DFT results

Crystal, Symmetry, Case, Functional, Remark, Result, observed
CoWP, #62, "point defect Zn_Co, 1 in 8", GGA-PBE, -, substitution energy 2.70 eV, -
Ti6NbMoCo16, #121, -, GGA-PBEsol, -, density of states within about 0.4 eV of the Fermi level 1.467 states/eV per atom; spin polarisation near the Fermi level -7.64 %; largest spin moment on one atom 0.290 μB; energy of mixing from Ti3NbCo8 and Ti3MoCo8 in the P-4m2 structure -0.785 meV/atom, -
GaB5As6, #8, -, GGA-PBE, -, volume 15.4 Å³/atom, -
Ba2Ti6O13, #12, -, GGA-PBE, -, lattice constant a 15.07 Å; lattice constant b 3.975 Å; lattice constant c 9.180 Å; β of the conventional cell 98.08 °, -
ScAgP2S6, #163, -, r2SCAN+D3(BJ), -, calculated band gap 2.17 eV, -
Ni, Fm-3m, -, EAM (force field), -, volume 10.9 Å³/atom, "volume 10.94 Å³/atom (293 K, diffraction)"
PtNiSi2, #26, "(010) face, 17.4 Å film", GGA-PBEsol, -, mean distance to the nearest neighbour 2.316 Å; distance between the film's outermost nuclei 16.03 Å; shortest distance between two atoms 2.263 Å, -
Al3AsSb2, #44, "(010) face, 19.0 Å film", DFT-LDA, -, surface energy 0.71 J/m2, -
Al5BP6, #8, -, GGA-PBE, -, lattice constant a 12.53 Å; lattice constant b 3.764 Å; lattice constant c 10.81 Å, -
Cu2HgZn, #47, "(110) face, 6.4 Å film", GGA-PBE, -, density of states within about 0.2 eV of the Fermi level 0.268 states/eV per atom, -
HfVO4, #65, "(010) face, 6.7 Å film", revPBE, -, density of states within about 0.2 eV of the Fermi level 0.296 states/eV per atom; largest spin moment on one atom 1.076 μB, -
Mo2SSe3, Imm2, "neutral Mo vacancy (next to 2 S and 4 Se), 24-atom cell, from the pure elements", r2SCAN+D3(BJ), -, formation energy 6.14 eV, -
WMoO6, Pm, "sheet, 1 layer", HSE06@PBE, doubtful, electron affinity 6.56 eV, -
Bi2Te3, -, two-dimensional (2D) nanosheet, r2SCAN+D4, -, electron affinity 4.33 eV, -
MgGeP2, #122, "(110) face, 8.2 Å film", rev-vdW-DF2, doubtful: it includes the strain energy of another functional's geometry, surface energy 0.87 J/m2, -
WIrO4, #65, "(010) face, 6.7 Å film", GGA-PBEsol, -, surface energy 1.21 J/m2, -
HfZr3N4, #44, "neutral point defect V_Zr (site 1 of 2), 32-atom cell, from the pure elements", r2SCAN+SOC, doubtful: it includes the strain energy of another functional's geometry, formation energy 4.21 eV, -
TaRu2Al, #123, "(110) face, 4.4 Å film", GGA-PBEsol, -, density of states within about 0.2 eV of the Fermi level 0.929 states/eV per atom, -
Hf3NbS8, #10, "neutral point defect Nb_Hf (site 1 of 3), 24-atom cell, from the pure elements", PBE+D3(BJ), -, formation energy 1.97 eV, -
ZrNI, R-3m, "sheet, 1 layer", optB88-vdW, -, cleavage energy 0.32 J/m2, -
CdI2-type TiTe2, -, under -1.6% of biaxial strain in the (0001) plane, rev-vdW-DF2, -, lattice constant a 3.693 Å; lattice constant c 6.591 Å, "unstrained TiTe2 (CdI2 type, P-3m1): a = 3.757 Å"
Zn5S4Se, #160, "point defect Cl_S (site 2 of 4), 25% Cl", PBE+D3, doubtful, net spin moment of the cell 0.141 μB; largest spin moment on one atom 0.026 μB, -
Hf2ZrSnO8, Immm, -, GGA-PBE, -, electron effective mass 0.52 m_e, -
HfNbN2, P3m1, "neutral N vacancy, 36-atom cell, from the pure elements", SevenNet-0 (machine-learned potential), -, formation energy 2.67 eV, -